Calculated properties

- SrGeS2 (space group R-3m): GW (G0W0@PBE) calculated band gap 2.3 eV
- CaMo2O4 (space group I41/amd), +1.2% uniaxial strain along [100]: HSE06 hybrid DFT calculated band gap 2.2 eV
- Ga2AlPSb2 (space group I-4m2): HSE06 hybrid DFT calculated band gap 1.1 eV
- alpha-WCl6, at 8 GPa: r²SCAN+D3(BJ) calculated band gap 1.4 eV
- Zr3WSi2 (space group Fmm2): r²SCAN+SOC calculated band gap 0.0 eV
- Sc2S3 (space group R-3c): evGW@r²SCAN calculated band gap 3.7 eV [expt.: Sc2S3 (Fddd): band gap 2.8 eV]
- CrVO4-type GaPO4 (space group Cmcm): LC-ωPBE calculated band gap 11.2 eV [expt.: GaPO4 (P3121): band gap 7.1 eV]
- Mo8Pd (space group I4/mmm): HSE06 hybrid DFT calculated band gap 0.0 eV
- Cu3Ga (space group Fm-3m): DFT (PBEsol) calculated band gap 0.0 eV
- Ca3AsBrCl2 (space group P4/mmm): vdW-DF2 calculated band gap 1.8 eV
- InGaBAlP4 (space group Pm), -2.4% uniaxial strain along [001]: HSE06 hybrid DFT calculated band gap 1.3 eV
- KNaTl2I4 (space group P2/m), +3% uniaxial strain along [100], other dimensions held: evGW@r²SCAN calculated band gap 4.9 eV